{"compound": "strontium hafnium nickel oxide Sr2HfNiO6", "space_group": "P4/mmm", "system": "under biaxial strain of -0.75% in the (110) plane", "method": "PBEsol+DMFT", "calculated bandgap [eV]": 0.0}
{"compound": "AgAlSe2", "space_group": "P-4m2", "system": "-3% biaxial strain in the (001) plane", "method": "HSEsol", "calculated E_g (direct) [eV]": 1.805, "median energy of optical transitions [eV]": 6.434, "measured": "unstrained AgAlSe2 (I-42d): band gap 2.55 eV"}
{"compound": "Na2LiCu3Ge6", "space_group": "R32", "method": "PET-OMat-S (machine-learned potential)", "lowest zone-centre optic mode frequency (negative when imaginary) [cm-1]": -25.18}
{"compound": "CSe2", "space_group": "R-3c", "system": "at 1 GPa", "method": "HSE06+D3", "calculated E_g (direct) [eV]": 3.006}
{"compound": "Ag2MnGaSe4", "space_group": "Fmm2", "method": "r²SCAN", "average DOS within approximately ±0.4 eV of the Fermi level [states/eV per atom]": 0.329, "spin polarization around the Fermi energy [%]": 68.72, "largest atomic spin magnetic moment [Bohr magnetons]": 4.106}
{"compound": "tetragonal SrWO4", "system": "under uniaxial strain of -3% in the [110] direction", "method": "HSE06", "length of lattice vector c [Å]": 12.10, "density ρ [g/cm3]": 6.310, "mean nearest-neighbour (NN) spacing [Å]": 1.912, "shortest O nearest-neighbour distance [Å]": 1.780, "first-shell O bond distance (max.) [Å]": 1.787, "mean lateral strain ε_lat [%]": 0.906, "measured": "unstrained SrWO4 (scheelite type, I41/a): a = 5.4, c = 11.91 Å; unstrained SrWO4 (tetragonal, I41/a): density 6.372 g/cm³ (X-ray)"}
{"compound": "HfZrMoSe6", "space_group": "P312", "method": "rev-vdW-DF2", "formation energy per atom [eV/atom]": -1.0}
{"compound": "Bi2 Ge3 Te6", "space_group": "R-3m", "system": "[1-100], [0001] shear strain component = +3.6%", "method": "r2SCAN+rVV10", "E_strain [meV/atom]": 2.074, "τ [GPa]": 0.411}